crystal; space group; system; method; V/N [Å³ per atom]; observed
CsF3Mo; No. 140; -; r2SCAN+U; 19.8; -
K2AgSb; Cmcm; -; r²SCAN; 34.2; K2AgSb (C2221): volume 33.97 Å³/atom (diffraction)
SnTa2WS6; P6322; -; r2SCAN+rVV10; 20.3; -
SrCaZn2Ga2; P-3m1; no spin; r²SCAN; 22.6; -
cubic perovskite AgF3Zn; -; -; PBE; 13.5; volume 11.77 Å³/atom (diffraction)
CoF6KNi; No. 10; -; r2SCAN+U; 13.4; -
AlCMo2 MAX phase; -; -; r²SCAN; 13.2; -
Gd2OS2; P21/c; -; r2SCAN+rVV10; 19.8; volume 19.89 Å³/atom (293 K, diffraction)
Cs2CaICl3; Cmcm; -; r2SCAN+rVV10; 37.5; -
lanthanum manganite (LaMnO3); No. 62; -; PBE; 12.3; volume 12.14 Å³/atom (diffraction)
Bi2CsCuS4; No. 164; -; r2SCAN+rVV10; 28.4; Bi2CsCuS4 (Cmc21): volume 26.35 Å³/atom (diffraction)
dicalcium magnesium disilicate (Ca2MgSi2O7); No. 2; -; r²SCAN; 11.9; Ca2MgSi2O7 (P-421m): volume 12.81 Å³/atom (diffraction)
Cl6CrMgRb2; No. 123; -; r2SCAN+U+rVV10; 24.5; -
iron thioaluminate (FeAl2S4); No. 164; -; r2SCAN+rVV10; 19.9; -
F2NOs; No. 9; -; r²SCAN; 13.0; -
nickel titanate (NiTiO3); No. 161; -; r2SCAN+rVV10; 9.9; NiTiO3 (R-3): volume 10.08 Å³/atom (diffraction)